HSEsol predicts that KNaSrCaI6 (space group R3) (+2% uniaxial strain along [11-20]) has a calculated band gap of 4.9 eV.
SCAN gives cubic antiperovskite Ca₃GeO (space group Pm-3m, No. 221) a calculated band gap of 0.2 eV. When Ca3GeO (Imma) is measured, the optical gap is 0.8 eV (from a Tauc plot for a direct gap, at room temperature, by diffuse reflectance, on a pressed powder).
HSE06 gives Pb2YNbO6 (space group C2/m) (+2.4% biaxial strain in the (001) plane) a calculated band gap of 3.1 eV.
GAM gives Zr₂AlO (space group P6₃/mmc, No. 194) a calculated band gap of 0.0 eV.
PBE0-1/3 gives CdHgZn₂S₄ (space group C2, No. 5) a calculated band gap of 3.4 eV.
vdW-DF2 gives Ni₅Cu₇ (space group P3m1, No. 156) a calculated band gap of 0.0 eV.
WC predicts that Sc₆Sn₂S (space group P-3m1, No. 164) has a calculated band gap of 0.0 eV.
optB86b-vdW gives Ba₂MnO₃ (space group P-3m1, No. 164) (at a pressure of 16 GPa) a calculated band gap of 0.0 eV.
HSE06 predicts that calcium ferrite-type CaAl₂O₄ (at a pressure of 8 GPa) has a calculated band gap of 6.8 eV.
HSE12s gives La2Pt2Pd2P3 (space group I-4m2) a calculated band gap of 0.0 eV.
rev-vdW-DF2 predicts that CO (space group F-43m, No. 216) has a calculated band gap of 0.0 eV.
RS-DDH predicts that Mg₄WTe₃O₁₆ (space group C2, No. 5) (-2% (001) biaxial strain) has a calculated band gap of 5.1 eV.
MS1 predicts that SnGe5Pb2 (space group Pmm2) (-2.25% uniaxial strain along [001], other dimensions held) has a calculated band gap of 0.0 eV.
HSE06 predicts that kyanite (Al₂SiO₅) (space group P-1, No. 2) (uniaxial strain ε = +1.5% along [010]) has a calculated band gap of 7.6 eV. In experiments on unstrained Al2SiO5 (kyanite, P-1), the band gap is 9.4 eV (300 K, normal-incidence specular reflectance).
r2SCAN gives Ba₂ZrS₂Te₂ (space group I4/mmm, No. 139) (uniaxial strain ε = -3% along [001]) a calculated band gap of 0.2 eV.
r2SCAN gives Ru₅Ge (space group Cmmm, No. 65) (shear strain of +3% between the [001] and [100] directions) a calculated band gap of 0.0 eV.
PBEsol predicts that Re3SnS4Te4 (space group R3m) has a calculated band gap of 0.0 eV.
HSE06 predicts that SrCaSe₄ (space group P4/nbm, No. 125) (same cell size and shape as SrCaTe₄) has a calculated band gap of 1.6 eV.
r2SCAN predicts that BAl₃Sb₂As₂ (space group Cmm2, No. 35) (remark: doubtful: the gap is so narrow that the bands may be crossed or inverted) has a calculated band gap of 0.1 eV.
mBJ gives Ga₅AlB₂N₈ (space group P3m1, No. 156) a calculated band gap of 3.6 eV.
MS0 predicts that Pb2Hf7O16 (space group R-3) has a calculated band gap of 3.7 eV.
HISS gives SnMn₂SeS₂ (space group C2/m, No. 12) (remark: not the ground state) a calculated band gap of 0.0 eV.
HSE06 gives stannite-type Cu₂HgSnS₄ (at a pressure of 6 GPa) a calculated band gap of 0.9 eV. Experimentally, Cu2HgSnS4 (I-42m) at ambient pressure has a band gap of 0.9 eV (powder, diffuse reflectance).
r2SCAN0 gives Li₂CuTaSe₂S₂ (space group Fmm2, No. 42) a calculated band gap of 2.9 eV.
HSE06 predicts that Ta₁₂RhAuSb₂ (space group Pmm2, No. 25) (+0.8% (001) biaxial strain) has a calculated band gap of 0.0 eV.
WC gives SrCa₂Pt₉ (space group R-3m, No. 166) a calculated band gap of 0.0 eV.
HSE06+D3 gives Hf₂Zr₂Se₇Te (space group Pm, No. 6) (uniaxial strain ε = +1.5% along [100]) a calculated band gap of 0.5 eV.
HSE03 gives BaPbTi₂O₆ (space group Amm2, No. 38) (ε = +2.4% along [010], all other strain components zero) a calculated band gap of 3.5 eV.
HSE06 gives MgHg₂Zn₂Se₅ (space group C222₁, No. 20) a calculated band gap of 1.2 eV.
evGW0@r2SCAN gives K₂CdSnCl₆ (space group R3, No. 146) a calculated band gap of 4.3 eV.
N12-SX gives AgCNS (space group C2/c, No. 15) a calculated band gap of 3.4 eV. In experiments on AgCNS (C2/c), the band gap is 3.4 eV (powder, nanostructure, diffuse reflectance).
HSE06@PBE gives Mg2Si (space group Fm-3m) a calculated band gap of 0.6 eV. As measured, Mg2Si (Fm-3m) has a band gap of 0.77 eV (cubic).